Simulation summary

mBJ gives K2NiF4-type Ba$_{2}$SnO$_{4}$ (at 3 GPa) a m$_{h}$* (harmonic average over directions) of 1.915 mₑ and a median optical transition energy of 9.932 eV.
mBEEF gives FeB in P-6m2 (+1.5% uniaxial strain along [1-100]) an average volume per atom of 8.0 Å^3/atom. Experiment gives unstrained FeB (Pnma) a volume of 8.23 Å³/atom (300 K, diffraction).
DFT-PBEsol predicts that Ba$_{2}$MnN$_{3}$ in P$\bar{1}$ (remark: doubtful) has a heat of formation of -0.89 eV/atom.
DFT-PBEsol gives TiAuGa in P$\bar{6}$m2 a heat of formation of -0.48 eV/atom.
r2SCAN-L gives NiCuF6 in R-3 an electronic density of states near the Fermi level (within about 0.2 eV) of 0.340 states/eV per atom, a spin polarization around the Fermi energy of -100 % and a largest atomic spin magnetic moment of 0.910 μB.
DFT-r2SCAN predicts that ScAgNiGa in F-43m has an electronic density of states near the Fermi level (within about 0.2 eV) of 0.552 states/eV per atom, an average Fermi velocity of 4.619 10⁵ m/s and a relative total energy (P63mc phase taken as zero) of 62.83 meV per atom.
DFT-HSE06 gives CdS in P63mc a theoretical direct gap E$_{g}$,dir of 2.123 eV. When CdS (sphalerite, F-43m) is measured, the band gap is 2.42 eV (298 K).
DFT-r2SCAN predicts that MnCo$_{3}$Pt$_{2}$Ni$_{2}$ in P$\bar{4}$m2 (at 8 GPa) has a magnetization M of 1.43 μ_B/atom.
PET-OMat-S (machine-learned potential) gives LaGa$_{6}$Al in P4/mmm (+1% uniaxial strain along [110]) an average volume per atom of 20.6 Å^3/atom.
DFT-r2SCAN predicts that CaPdBN in P4/nmm (+2% biaxial strain in the (110) plane) has a (110) out-of-plane strain of -0.915 %.
SevenNet-l3i5 (machine-learned potential) predicts that MnFeIn in Pnma (remark: doubtful: it relaxed to a cell whose proportions differ from the given one's by over 8%) has a B$_{0}$ of 82 GPa.
DFT-PBEsol predicts that BeFeSi in I4mm (remark: doubtful: the gap is so narrow that the bands may be inverted) has a m$_{h}$* (harmonic average over directions) of 0.391 mₑ.
TASK predicts that BaCaBiBr in R$\bar{3}$m (remark: doubtful) has a m$_{h}$* (harmonic average over directions) of 1.891 mₑ.
MACE-MPA-0 (machine-learned potential) gives CaCuO$_{2}$ in Cmmm (at 4 GPa) an average volume per atom of 11.7 Å^3/atom.
DFT-PBEsol predicts that B11 TiAu in P4/nmm (+3% biaxial strain in the (110) plane) has a theoretical VBM–CBM gap of 0.00 eV.
PET-OMat-S (machine-learned potential) gives Y4HfZr3O14 in R-3m (+1.5% biaxial strain in the (0001) plane) an E$_{strain}$ of 5.402 meV per atom and an average in-plane stress (tensile positive) of 4.225 GPa.
DFT-PBEsol predicts that SrIn$_{3}$ in Pm$\bar{3}$m has a ρ$_{calc}$ of 6.626 g cm⁻³, a mean nearest-neighbor separation of 3.370 Å, a length of lattice vector a of 4.766 Å and an average nearest-neighbor distance at the 12-coordinate Sr site of 3.370 Å.
TM predicts that C10H8N2S in P-1 (at 1.5 GPa) has an electron effective mass m* of 2.43 mₑ.
Stillinger-Weber (force field) predicts that 8H-ZnS has an average volume per atom of 19.7 Å^3/atom. Measurements on ZnS (P63mc) find a volume of 19.71 Å³/atom (8-layer polytype, diffraction).
PET-MAD-S 1.6 (machine-learned potential) predicts that RbLi3S2 in C2/m (+1.5% biaxial strain in the (100) plane) has an average volume per atom of 21.2 Å^3/atom.
DFT-HSE06 predicts that Ba$_{5}$SrLa$_{2}$In$_{8}$ in I4/mmm (+2% biaxial strain in the (100) plane, other dimensions held) has a theoretical VBM–CBM gap of 0.00 eV.
DFT-PBEsol gives CsAlF$_{4}$ in P4/mbm (on the lattice of RbAlF4) a max. Γ phonon freq. (computed cell) of 702.8 1/cm.
PET-MAD-S 1.6 (machine-learned potential) predicts that TaW$_{2}$Al$_{5}$ in P4/mmm has a heat of formation of -0.10 eV/atom.
DFT-PBEsol gives Hf$_{2}$Ga$_{3}$ in Cmcm a length of lattice vector a of 3.313 Å, a lattice parameter b of 25.23 Å, a unit cell dimension c of 4.173 Å, a ρ$_{calc}$ of 10.78 g cm⁻³ and a mean nearest-neighbor separation of 2.615 Å.